Computed values

LDA run on WC-type NbN (space group P-6m2), -1% uniaxial strain parallel to [0001] finished: lattice constant a = 2.925 angstrom, lattice parameter c = 2.811 angstrom, density = 8.524 g/cc, average nearest-neighbor distance = 2.197 angstrom, shortest Nb–neighbor distance in the first coordination shell = 2.197 angstrom, maximum distance from Nb to its first-shell neighbors = 2.197 angstrom [lab value: unstrained NbN (WC type, P-6m2): a = 2.95, c = 2.772 Å (N-deficient, NbN0.80-NbN0.90); unstrained NbN (phase not stated): density = 8.4 g/cm³ (298 K)]
LAK run on TiTaC2 (space group P2/m) (remark: doubtful: it includes the strain energy of another functional's geometry) finished: ΔE_f = -0.9 eV/atom
PBE run on cubic WSi2 (space group Fm-3m) (remark: doubtful: it includes the strain energy of another functional's geometry) finished: ΔE_f = 0.5 eV/atom [lab value: WSi2 (I4/mmm): formation enthalpy = -92.885 kJ/mol]
PBE run on orthorhombic Zn5CdO6 (space group Pmm2), +2.4% equibiaxial strain in (001), other strain components zero finished: hole conductivity effective mass (directional harmonic mean) = 0.199 m_e, ⟨σ_∥⟩ (tension positive) = 5.576 GPa
MACE-MPA-0 (machine-learned potential) run on trigonal Hg2Cd4S3Se3 (space group P3m1) finished: ΔE_f = -0.5 eV/atom
HSE06 run on cubic LaSrAgTeO6 (space group F-43m) finished: theoretical bandgap = 1.4 eV
TPSS run on Ta2Nb3N5 (space group C2/m) finished: electronic density of states near the Fermi level (within about 0.2 eV) = 0.390 states/eV per atom
PET-OMat-S (machine-learned potential) run on CuPt-ordered Ga2PAs (space group R3m), +1.6% uniaxial strain along [0001] finished: strain energy per atom = 2.381 meV atom⁻¹, σ (uniaxial, tension positive) = 2.109 GPa
PET-MAD-S 1.6+D3(BJ) (machine-learned potential) run on cubic K2Te (space group Fm-3m) finished: cell volume per atom = 44 Å3/atom [lab value: volume = 45.15 Å³/atom (diffraction)]
PBEsol run on orthorhombic Mo2WTaSi8 (space group Pmmm) finished: cell volume per atom = 14 Å3/atom
PET-OMat-S+D3(BJ) (machine-learned potential) run on trigonal BPO4 (space group P3121), pressure: 15 GPa finished: cell volume per atom = 9 Å3/atom [lab value: BPO4 (P3121) at ambient pressure: volume = 9.48 Å³/atom (diffraction)]
PW91 run on tetragonal Cu2Pt7Co3Fe2 (space group P4mm) finished: magnetic moment = 1.0 Bohr magnetons per atom
PBE+U run on rhombohedral CrCuLi6F12 (space group R-3) finished: ΔE_f = -2.9 eV/atom
PET-OMat-S+D3(BJ) (machine-learned potential) run on orthorhombic FeB2 (space group Pnma), (010) biaxial strain, ε = -2% finished: strain energy per atom = 12.24 meV atom⁻¹, ⟨σ_∥⟩ (tension positive) = -14.46 GPa
LDA run on orthorhombic VInSe4 (space group Pmn21), (001) biaxial strain, ε = +0.8% (remark: doubtful: the average over energy may be far from the value at the Fermi level itself, and can even change the other way) finished: electronic density of states near the Fermi level (within about 0.4 eV) = 0.583 states/eV per atom
PBEsol run on monoclinic Cu3CdO4 (space group Pm) finished: avg. NN distance at the Cu site (4 neighbors) = 1.945 angstrom
PBE run on MgCd2S3 (space group P63mc) finished: density = 3.811 g/cc, average nearest-neighbor distance = 2.516 angstrom, lattice constant a = 4.149 angstrom, lattice parameter c = 20.18 angstrom, avg. NN distance at the S site (4 neighbors) = 2.536 angstrom
r2SCAN run on trigonal SnHg2F6 (space group P-31m) finished: hole conductivity effective mass (directional harmonic mean) = 0.862 m_e, VRH shear modulus G = 11.78 GPa, E_VRH = 32.85 GPa, second-order elastic constant C11 = 102.4 GPa, second-order elastic constant C12 = 74.82 GPa
SCAN run on MoSe2, sheet finished: lowest zone-center optical phonon frequency (negative if imaginary) = 173.8 cm⁻¹
HSE06@PBE run on rhombohedral ZrHgN2 (space group R-3m) finished: theoretical smallest direct gap = 1.875 eV
PBEsol run on La2OSe2 (space group Pnma) finished: density = 6.130 g/cc, average nearest-neighbor distance = 2.602 angstrom, lattice constant a = 16.22 angstrom, length of lattice vector b = 4.144 angstrom, lattice parameter c = 7.281 angstrom, average La-site bond length (first coordination sphere) = 2.396 angstrom
PBE+D3(BJ) run on monoclinic ordered In0.5Ga0.5S0.5Se0.5 (space group Cm) (remark: without LO-TO splitting) finished: highest-frequency Γ mode without LO–TO splitting = 300 cm⁻¹
PBEsol run on rhombohedral HgBaF4 (space group R-3m) finished: lowest zone-center optical phonon frequency (negative if imaginary) = 46.05 cm⁻¹
PBEsol run on monoclinic ZrO2 (space group P21/c), (010) biaxial strain, ε = +0.8% finished: maximum distance from Zr to its first-shell neighbors = 2.264 angstrom, out-of-plane strain ε_⊥ for the (010) orientation = -0.683 %
PBEsol0 run on orthorhombic TaBiO4 (space group Cmmm), initial structure: P2/m finished: theoretical bandgap = 3.5 eV [lab value: TaBiO4 (phase not stated): band gap = 2.6 eV]
WC run on Cu2Sb-type AlMnGe (space group P4/nmm) finished: theoretical bandgap = 0.0 eV [lab value: band gap = 0 eV (metallic, no gap)]
PBEsol run on wurtzite Si0.5Ge0.5, (10-10) biaxial strain, ε = +2.4% finished: lattice parameter c = 6.618 angstrom, density = 3.761 g/cc, average nearest-neighbor distance = 2.411 angstrom, shortest Si–neighbor distance in the first coordination shell = 2.411 angstrom, maximum distance from Si to its first-shell neighbors = 2.464 angstrom, out-of-plane strain ε_⊥ for the (10-10) orientation = -1.032 %
PBEsol run on orthorhombic NiPdGe2 (space group Pmn21), +2.25% equibiaxial strain in (001), other strain components zero finished: electronic density of states near the Fermi level (within about 0.2 eV) = 0.315 states/eV per atom, strain energy per atom = 13.62 meV atom⁻¹, ⟨σ_∥⟩ (tension positive) = 6.682 GPa
PBEsol run on trigonal ordered In0.5Ga0.5P (space group P3m1) (remark: without LO-TO splitting) finished: highest-frequency Γ mode without LO–TO splitting = 353 cm⁻¹ [lab value: In0.5Ga0.5P (alloy, F-43m): highest zone-centre phonon = 372 cm⁻¹ (infrared transmission)]
revPBE run on monoclinic Cu5Ni3 (space group P2/m), (010) biaxial strain, ε = +1.5% finished: theoretical bandgap = 0.0 eV
revPBE run on tetragonal ordered Ge0.5Si2.5N4 (space group I-4), -3% uniaxial strain parallel to [110] finished: theoretical smallest direct gap = 3.857 eV
GFN1-xTB (tight binding) run on rhombohedral Al4NPAs2 (space group R3m) finished: cell volume per atom = 19 Å3/atom